With MACE-MPA-0 (machine-learned potential), we obtain for orthorhombic Ge₂N₂O in Cmc2₁ a highest zone-center phonon frequency of the computed cell of 782.5 1/cm. Calculations on rammelsbergite (NiAs₂) with DFT (LDA) yield a formation energy from the elements of -0.32 eV atom⁻¹. Calculations on trigonal HfSeTe in P3m1 with DFT (LDA) yield a mean density of states in a window of roughly ±0.2 eV centred on EF of 0.237 states/eV per atom and a mean carrier speed at the Fermi energy of 4.374 10⁵ m/s. Calculations on a thin film exposing the (110) face of CoAl (≈10 Å thick, Al → Ga substitution at the outermost Al sites) with DFT-PBEsol yield a mean density of states in a window of roughly ±0.2 eV centred on EF of 0.611 states/eV per atom and a max. atomic spin moment ms of 0.001 μB. Calculations on neutral v_{Au} in hexagonal AuCuSn₂ in P-6m2 (32-atom cell, μi = μi(pure element)) with PET-OMat-S (machine-learned potential) yield a defect formation enthalpy ΔHf of 1.00 eV. With SevenNet-0 (machine-learned potential), we obtain for PdCo5NiAgIn4 in Pmm2 a formation energy from the elements of 0.15 eV atom⁻¹. With DFT-PBE, we obtain for cubic ordered InAs₀.₇₅P₀.₂₅ in P-43m a mean atomic volume of 28.8 Å3/atom. Calculations on Sr substituting for Rb in CsRbNiF6 in F-43m (1 in 4) with DFT-PBE (remark: doubtful: it includes the strain energy of another functional's geometry) yield a substitution energy E_sub of -3.20 eV. Calculations on a (010)-oriented orthorhombic In₂AuSb₃ surface in Imm2 (t_film = 14.0 Å) with r²SCAN+rVV10 yield a calculated Eg of 0.00 eV. With DFT (r2SCAN), we obtain for the (110) surface of chalcopyrite AgGaS2 in I-42d (10.0 Å film) an average nearest-neighbor distance of 2.307 Å, a geometric slab thickness excluding atomic radii of 9.227 Å and a minimum nearest-neighbour distance of 2.161 Å. Calculations on Sc_{Hf} in orthorhombic SrHfSb₄ in Aem2 (1 of 4 replaced) with DFT-PBE (remark: doubtful) yield a substitution energy E_sub of -0.84 eV. With HSE06@PBE, we obtain for a (10-10)-oriented wurtzite GaP surface in P6₃mc (t_film = 10.1 Å) a calculated Eg of 2.21 eV. Experimentally, GaP (P63mc) has a band gap of 2.19 eV (nanostructure, film, 10 K, photoluminescence excitation). With DFT-PBE, we obtain for tetragonal ordered In₀.₈Al₀.₂Sb in I-4 a formation energy from the elements of -0.13 eV atom⁻¹. With PET-MAD-S 1.6+D3(BJ) (machine-learned potential), we obtain for a nanosheet of CdCl2-type CdBr₂ in R-3m (2L) a cleaving energy of 0.25 J/m^2. Calculations on a (11-20)-oriented rhombohedral ordered ZnSe₀.₅Te₀.₅ surface in R3m (t_film = 8.3 Å) with Stillinger-Weber (force field) yield a surface energy per unit area of 0.78 J/m^2. Calculations on Sn2SbCl in R-3m with DFT (LDA) yield a mean atomic volume of 28.0 Å3/atom.